First-principles data

## LiCuTi$_{4}$S$_{8}$ (F-43m), -1% [111] uniaxial strain
GFN1-xTB (tight binding) results
atomic volume: 17.3 Å³/atom

## NbPSe (Immm), +2% [010] uniaxial strain
PET-MAD-S 1.6 (machine-learned potential) results
atomic volume: 17.6 Å³/atom
measured: unstrained NbPSe (Immm): volume 17.15 Å³/atom (diffraction)

## NiCo$_{2}$SiGe (P-6m2), under biaxial strain of +1.5% in the (0001) plane
PBE results
atomic volume: 12.7 Å³/atom

## La$_{2}$ScAlO$_{6}$ (P4/mmm)
r2SCAN results
atomic volume: 12.1 Å³/atom